Computed values

1. tetragonal CuTi₃Zn₂ (space group #123): r²SCAN calculated VBM–CBM gap 0.00 eV
2. cubic GeNbNi (space group #216), constrained to the NbNiSn lattice: HSE calculated VBM–CBM gap 0.00 eV
3. rhombohedral BaCsN₃O₆ (space group #146), constrained to the CsCaN₃O₆ lattice: r2SCAN0+SOC calculated VBM–CBM gap 5.03 eV
4. K2MgBrClI2 (space group Immm): r²SCAN calculated VBM–CBM gap 4.14 eV
5. rhombohedral CHfNNb (space group #160): HSE calculated VBM–CBM gap 0.00 eV
6. perovskite BiInO₃ (space group #33): AM05 calculated VBM–CBM gap 2.98 eV
7. Rb2PbGeBr6 (space group R-3), at 3 GPa: rVV10 calculated VBM–CBM gap 1.17 eV
8. AlAs, 1.5 GPa: PBE0@PBE calculated VBM–CBM gap 2.70 eV [lab value: AlAs (F-43m) at ambient pressure: band gap 2.23 eV]
9. tetragonal LuNb₂O₈Sc (space group #119): mBJ calculated VBM–CBM gap 4.49 eV
10. LiBaGaBi2 (space group I-4m2): r2SCAN+D3(BJ) calculated VBM–CBM gap 0.00 eV
11. tetragonal BeCd₂MgTe₄ (space group #111), (001)-plane biaxial strain: -1.6%: DD-r2SCANH calculated VBM–CBM gap 2.74 eV
12. tetragonal AgAlS₂ (space group #115): LDA calculated VBM–CBM gap 1.34 eV [lab value: AgAlS2 (chalcopyrite, I-42d): band gap 3.13 eV]
13. NbRh3 (space group Pm-3m), -3% biaxial strain in the (111) plane, other dimensions held: HSE calculated VBM–CBM gap 0.00 eV
14. monoclinic Ba₄S₈SiSn (space group #6): HSE12+SOC calculated VBM–CBM gap 3.83 eV
15. tetragonal Si₄TiZn₂Zr (space group #99): HSE03 calculated VBM–CBM gap 0.00 eV
16. trigonal PtSe₆SnTi (space group #156), (0001)-plane biaxial strain: +2.4%: rVV10 calculated VBM–CBM gap 0.00 eV
17. tetragonal BCa₃N₃ (space group #123): LDA calculated VBM–CBM gap 0.51 eV
18. tetragonal Mo₃Nb₅ (space group #123): HISS calculated VBM–CBM gap 0.00 eV
19. tetragonal La₂NSnY (space group #123): r²SCAN calculated VBM–CBM gap 0.00 eV
20. tetragonal AlAsO₄ (space group #82), constrained to the AlPO₄ lattice: GGA-PBEsol calculated VBM–CBM gap 4.42 eV
21. TiNbMoZn (space group P4mm), -1% uniaxial strain along [001]: HSE calculated VBM–CBM gap 0.00 eV
22. CdZnSn2As4 (space group I-4), at 4.5 GPa: r2SCAN0 calculated VBM–CBM gap 1.69 eV
23. monoclinic Pb₃SSeTe₂Zn (space group #6): LDA calculated VBM–CBM gap 0.30 eV
24. monoclinic Hf₂Lu₂O₇ (space group #12), constrained to the La₂Hf₂O₇ lattice: HSE calculated VBM–CBM gap 5.28 eV
25. rhombohedral B₂V (space group #166), constrained to the CrB₂ lattice: r²SCAN calculated VBM–CBM gap 0.00 eV [lab value: unstrained B2V (P6/mmm): band gap 0 eV (a metal, no gap)]
26. orthorhombic ordered Sn₀.₇₅Si₀.₂₅O₂ (space group #71): HSE calculated VBM–CBM gap 3.40 eV
27. monoclinic Al₃Ga₃InP₄Sb₃ (space group #8), (001)-plane biaxial strain: -3%: GGA-PBEsol calculated VBM–CBM gap 0.18 eV
28. orthorhombic B₂Ru, under +0.75% shear between [001] and [100]: LDA calculated VBM–CBM gap 0.00 eV [lab value: unstrained B2Ru (Pmmn): band gap 0 eV (a metal, no gap)]
29. Cd3Se2Te (space group I-4m2): BEEF-vdW calculated VBM–CBM gap 0.38 eV
30. tetragonal AlHfInSc (space group #139): LDA calculated VBM–CBM gap 0.00 eV
31. rhombohedral AgN₂Pd (space group #166): HSE calculated VBM–CBM gap 0.00 eV
32. L10 AuPd: HSE12s calculated VBM–CBM gap 0.00 eV